First-principles data

Crystal, Space group, System, Method, Remark, Result, measured
chalcopyrite CuInSe2, "I-42d, #122", "(110) surface plane, 4.1 Å thick film", PBE, -, average nearest-neighbor distance 2.458 Å; film thickness t from the outermost nuclear positions 2.703 Å; shortest nearest-neighbor distance 2.352 Å, -
wolframite InTaO4, "P2/c, #13", "(001) surface plane, 10.3 Å thick film", PBEsol, -, surface formation energy 1.41 J/m2, -
δ′-Ti2N, I41/amd, "(001) surface, 11.0 Å film", PBE, -, electron work function 3.52 eV, -
ordered Ge1.5Si1.5N4, "Imm2, #44", "Si-site Ga (6-fold site), substituted fraction x = 1/6", revPBE, -, calculated largest Eg near the Fermi energy 1.929 eV; calculated HOMO-LUMO energy gap ΔEHL 0.000 eV, -
BaAlGe, "P-6m2, #187", "neutral Ge monovacancy, relative to the pure elements, supercell of 24 atoms", PBE, -, defect formation energy 2.28 eV, -
ordered In0.5Ga0.5S0.5Se0.5, "R3m, #160", "two-dimensional crystal, 1-layer", rSCAN, doubtful, mh* (harmonic average over directions) 3.662 mₑ, -
Ge5Si7, "P3m1, #156", "Si-site Ga (site 6 of 7), substituted fraction x = 1/21", PBE, -, cell parameter a 3.950 Å; unit-cell edge length c 19.32 Å; average of the 4 shortest interatomic distances from the doping site 2.435 Å; relative change in volume per atom 0.414 %, -
Cs2PdHgI3Cl3, "Fmm2, #42", -, PW91, -, electron effective mass m* 1.00 mₑ, -
RuIr, R-3m, "(11-20) surface, 5.4 Å film", LDA, doubtful: it includes the strain energy of another functional's geometry, surface formation energy 3.80 J/m2, -
tetragonal WO3, "P4/ncc, #130", "(100) surface plane, 5.2 Å thick film", vdW-DF-cx, -, electron affinity (EA) 5.28 eV, WO3 (P21/c): electron affinity 6.4 eV
CuIn2O4, Fd-3m, "neutral Cu vacancy, 28-atom cell", PBE, -, mean outward NN displacement Δr around the defect 0.177 Å; maximum change in position of a host atom 0.186 Å, -
PbCl2, "Fm-3m, #225", "(110) surface plane, 4.9 Å thick film", MACE-MPA-0 (machine-learned potential), -, surface formation energy 0.09 J/m2, -
Ge23AsSi8, "P3m1, #156", -, r2SCAN, doubtful, largest on-site spin moment 0.001 μB, -
ordered In0.25Ga0.75N, "Pm, #6", -, r2SCAN, -, volume 12.4 Å³ per atom, -
CoFe, "Pm-3m, #221", "(110) surface plane, 9.9 Å thick film", PBEsol, -, average nearest-neighbor distance 2.384 Å; film thickness t from the outermost nuclear positions 7.973 Å; shortest nearest-neighbor distance 2.324 Å, -
LaAu2, "P6/mmm, #191", "(10-11) surface plane, 8.1 Å thick film", r2SCAN, -, D(E) averaged from about 0.2 eV below to about 0.2 eV above EF 0.732 states/eV per atom, -
WMo2, "Fmmm, #69", "(010) surface plane, 11.1 Å thick film", PBEsol, -, electron work function 4.70 eV, -
TiVSi4, "F222, #22", -, PBE, -, volume 13.4 Å³ per atom, -
ordered Sc0.8In0.2N, "R-3m, #166", -, AM05, doubtful: it includes the strain energy of another functional's geometry, formation enthalpy -1.50 eV atom⁻¹, -
AlB2N3, Cc, "(010) surface, 4.0 Å film", PBEsol, -, surface formation energy 2.63 J/m2, -
V12FeCoNi2, "Fm-3, #202", -, revPBE, -, volume 12.9 Å³ per atom, -
MnBi2Te4, -, "sheet, under +0.8% of biaxial strain in its plane", WC, -, largest on-site spin moment 4.477 μB, -
GaAlNAs, P3m1, -, PET-OMat-S (machine-learned potential), -, volume 16.5 Å³ per atom, -
W3MoS8, Pmm2, "neutral S vacancy (site 4 of 4), 24-atom cell", PBE0, -, calculated largest Eg near the Fermi energy 1.608 eV; calculated HOMO-LUMO energy gap ΔEHL 1.608 eV, "Mo0.25W0.75S2 (alloy, P63/mmc): optical gap 1.9 eV (1 layer, reflectance contrast at room temperature)"
hexagonal graphite (C), -, -, rVV10, -, volume 8.9 Å³ per atom, volume 8.82 Å³/atom (diffraction)
FeCo3S8, "R-3, #148", -, PBE, -, D(E) averaged from about 0.4 eV below to about 0.4 eV above EF 0.424 states/eV per atom; spin polarisation in the vicinity of the Fermi level 62.51 %; largest on-site spin moment 0.842 μB, -
LuY, R-3m, "(10-10) surface, 7.0 Å film", PBE, doubtful: it includes the strain energy of another functional's geometry, surface formation energy 1.12 J/m2, -
ordered GaAs0.75P0.25, "Cm, #8", "neutral P antisite on the As site (site 3 of 3), relative to the pure elements, supercell of 32 atoms", PBEsol, -, defect formation energy -0.17 eV, -
Mg5Zn2O7, "C2/m, #12", "neutral H interstitial defect, 42-atom supercell", PBE, doubtful, total spin magnetic moment of the cell 0.330 μB; largest on-site spin moment 0.035 μB, -
ordered Hf0.5Ti0.5C, "C2/m, #12", "Ti-site Nb, dopant: Nb, 25%", LAK, -, D(E) averaged from about 0.4 eV below to about 0.4 eV above EF 0.157 states/eV per atom, -
ordered In0.5GaAl0.5O3, "R3, #146", "In-site Zn, substituted fraction x = 1/4", MACE-MPA-0 (machine-learned potential), -, ΔE_sub 1.12 eV, -
Pd2Pt4Ge3, "Amm2, #38", "(010) surface plane, 17.4 Å thick film", AM05, -, electron work function 4.81 eV, -